DFT results

Pb2HfTiO6 (P4/mmm), at 4 GPa
functional: DFT (PBE)
unit-cell edge length a: 4.062 angstrom
length of lattice vector c: 8.027 angstrom
density ρ: 9.237 g/cc
⟨dNN⟩: 2.147 angstrom
minimum first-shell coordination distance d_min of O: 1.916 angstrom
longest O bond length in the first coordination shell: 2.097 angstrom

RhLiRb2Br6 (P-3m1)
functional: DFT (PBE)
remark: doubtful
harmonic mean of the directional hole effective masses: 2.450 m0

AlBN2 (Pmm2)
functional: DFT (LDA)
CBM effective mass: 0.48 m0

Nb2VHfSi8 (Imm2)
functional: MACE-MPA-0 (machine-learned potential)
mean atomic volume: 14.8 Å^3/atom

K2ClBr (R-3m), (0001) in-plane biaxial strain of +0.5%
functional: AM05
harmonic mean of the directional hole effective masses: 1.835 m0
total energy per atom referenced to zero strain: 0.130 meV/atom
average in-plane stress (σxx + σyy)/2 (tensile > 0): 0.117 GPa

As2Sn2O7 (Fd-3m)
functional: r2SCAN+D3(BJ)-ATM
formation energy per atom: -1.19 eV per atom

Hf2SnGeO8 (Immm), at 2.5 GPa
functional: DFT (PBE)
mean atomic volume: 11.8 Å^3/atom

SiO2 (C2/c), (001)-plane biaxial strain: -2.25%, cell clamped out of plane
functional: r2SCAN+D3(BJ)
calculated Eg^dir: 6.274 eV
experiment: unstrained SiO2 (P42/mnm): optical gap = 8.75 eV (single crystal, 290 K, optical absorption threshold)

Heusler YAu2In (Fm-3m)
functional: AM05
remark: without LO-TO splitting
ω_max(Γ): 157 cm^-1

Cd2SeTe (P3m1)
functional: PBEsol+D3(BJ)
calculated band gap: 0.33 eV

CaO2 (I4/mmm), lattice parameters set to SrO2 values
functional: vdW-DF-cx
CBM effective mass: 1.04 m0

ScGe2SbTe5 (P3m1)
functional: DFT (LDA)
calculated Eg^dir: 0.295 eV

TiHfSe4 (I4_1/amd)
functional: DFT (PBE)
min. optical phonon freq. at Γ (imag. as negative): -30.57 cm^-1

Sr4Te3Se (Pm-3m)
functional: DFT (PBEsol)
mean atomic volume: 34.7 Å^3/atom

BiNaS2 (I4_1/amd)
functional: r2SCAN+D3(BJ)
remark: doubtful: it includes the strain energy of another functional's geometry
energy relative to the P4/mmm phase: -65.88 meV/atom

InGaAlP3 (Cm), -1% uniaxial strain along [010]
functional: PBE0@PBE
calculated band gap: 2.79 eV